## InAlPAs (Pmm2)
DFT (PBEsol) results
remark: without LO-TO splitting
top zone-centre optical mode: 399 cm^-1

## gallium arsenide (GaAs), +1.5% isotropic strain within the (110) plane
GFN1-xTB (tight binding) results
remark: without LO-TO splitting
top zone-centre optical mode: 210 cm^-1
measured: unstrained GaAs (F-43m): highest zone-centre phonon = 269.1 cm⁻¹ (polycrystal, 295 K, micro-Raman)

## InTlS$_2$-III
WC results
remark: without LO-TO splitting
top zone-centre optical mode: 283 cm^-1

## ordered InSb$_{0.25}$P$_{0.75}$ (P$\bar{4}$3m)
DFT (LDA) results
remark: without LO-TO splitting
top zone-centre optical mode: 304 cm^-1

## PtAl7 (R-3m)
PET-OMat-S (machine-learned potential) results
remark: without LO-TO splitting
top zone-centre optical mode: 347 cm^-1

## wurtzite CdSe (P63mc)
PET-MAD-S 1.6 (machine-learned potential) results
remark: without LO-TO splitting
top zone-centre optical mode: 183 cm^-1

## NaCsGeBr6 (F-43m)
PBEsol+D3 results
remark: without LO-TO splitting
top zone-centre optical mode: 212 cm^-1

## gallium aluminum nitride (Ga$_2$AlN$_3$) (P6$_3$mc)
DFT (PBEsol) results
remark: without LO-TO splitting
top zone-centre optical mode: 801 cm^-1

## lithium sodium oxide (LiNaO) (I4/mmm)
MACE-MPA-0+D3(BJ) (machine-learned potential) results
remark: without LO-TO splitting
top zone-centre optical mode: 617 cm^-1

## tungsten sulfide (WS$_2$) (P6$_3$/mmc), -2.4% isotropic strain within the (0001) plane
PET-MAD-S 1.6+D3(BJ) (machine-learned potential) results
remark: without LO-TO splitting
top zone-centre optical mode: 427 cm^-1
measured: unstrained WS2 (P63/mmc): highest zone-centre phonon = 438.3 cm⁻¹ (powder, 300 K, infrared reflectance)

## SnGeS2 (R-3m)
DFT (PBE) results
remark: without LO-TO splitting
top zone-centre optical mode: 226 cm^-1

## ordered AgI$_{0.75}$Cl$_{0.25}$ (Pm$\bar{3}$m)
DFT (PBE) results
remark: without LO-TO splitting
top zone-centre optical mode: 107 cm^-1

## molybdenum indium telluride (Mo$_3$InTe$_3$) (P6$_3$/m)
DFT (PBE) results
remark: without LO-TO splitting
top zone-centre optical mode: 268 cm^-1

## Rb5CuSe3 (P-62m)
DFT (PBE) results
remark: without LO-TO splitting
top zone-centre optical mode: 166 cm^-1

## Pd3Co2NiSi3 (Pm)
SevenNet-l3i5 (machine-learned potential) results
remark: without LO-TO splitting
top zone-centre optical mode: 424 cm^-1

## zinc-blende Sn$_{0.5}$Ge$_{0.5}$
DFT (PBE) results
remark: without LO-TO splitting
top zone-centre optical mode: 219 cm^-1

## ordered InSb$_{0.75}$P$_{0.25}$ (P$\bar{4}$3m)
DFT (PBE) results
remark: without LO-TO splitting
top zone-centre optical mode: 258 cm^-1

## Ti (P6/mmm)
CHGNet 0.3.0 (machine-learned potential) results
remark: without LO-TO splitting
top zone-centre optical mode: 81 cm^-1

## TaW2Ti (Pmmm)
PET-MAD-S 1.6 (machine-learned potential) results
remark: without LO-TO splitting
top zone-centre optical mode: 259 cm^-1

## ordered W$_{0.5}$Mo$_{0.5}$Se$_2$ (P$\bar{6}$m2), +1.6% isotropic strain within the (0001) plane
GFN1-xTB (tight binding) results
remark: doubtful: it relaxed to a cell whose proportions differ from the given one's by over 8%; without LO-TO splitting
top zone-centre optical mode: 298 cm^-1

## sodium bismuth sulfide (NaBiS$_2$) (R$\bar{3}$m)
PET-OMat-S (machine-learned potential) results
remark: without LO-TO splitting
top zone-centre optical mode: 252 cm^-1

## ZrSi$_5$N$_8$ (Pm)
SevenNet-l3i5 (machine-learned potential) results
remark: without LO-TO splitting
top zone-centre optical mode: 1049 cm^-1

## Al$_3$PAsSb (P3m1)
PET-OMat-S (machine-learned potential) results
remark: without LO-TO splitting
top zone-centre optical mode: 409 cm^-1

## Si$_2$N$_2$O (Cmc2$_1$), +3.6% isotropic strain within the (010) plane
DFT (PBEsol) results
remark: without LO-TO splitting
top zone-centre optical mode: 991 cm^-1

## InGaAlP3 (Imm2)
DFT (PBEsol) results
remark: without LO-TO splitting
top zone-centre optical mode: 426 cm^-1

## InTe (P-6m2), on the lattice of InSe
PET-MAD-S 1.6+D3(BJ) (machine-learned potential) results
remark: without LO-TO splitting
top zone-centre optical mode: 246 cm^-1

## Ba$_3$GeSe$_4$ (Pm$\bar{3}$m)
DFT (PBEsol) results
remark: without LO-TO splitting
top zone-centre optical mode: 148 cm^-1

## CsCl-type AlPd, under 10 GPa
PET-OMAD-S (machine-learned potential) results
remark: without LO-TO splitting
top zone-centre optical mode: 273 cm^-1

## ordered MgS$_{0.5}$Se$_{0.5}$ (P$\bar{4}$m2), [110] axis strained by +1%, remaining dimensions unchanged
DFT (PBEsol) results
remark: without LO-TO splitting
top zone-centre optical mode: 321 cm^-1

## niobium molybdenum nitride (NbMoN$_2$) (P$\bar{3}$m1)
PET-MAD-S 1.6 (machine-learned potential) results
remark: without LO-TO splitting
top zone-centre optical mode: 637 cm^-1

## FeAsS (P2$_1$/c)
DFT (PBE) results
remark: doubtful; without LO-TO splitting
top zone-centre optical mode: 443 cm^-1

## AgNaClBr (P3m1)
PET-OMat-S (machine-learned potential) results
remark: without LO-TO splitting
top zone-centre optical mode: 190 cm^-1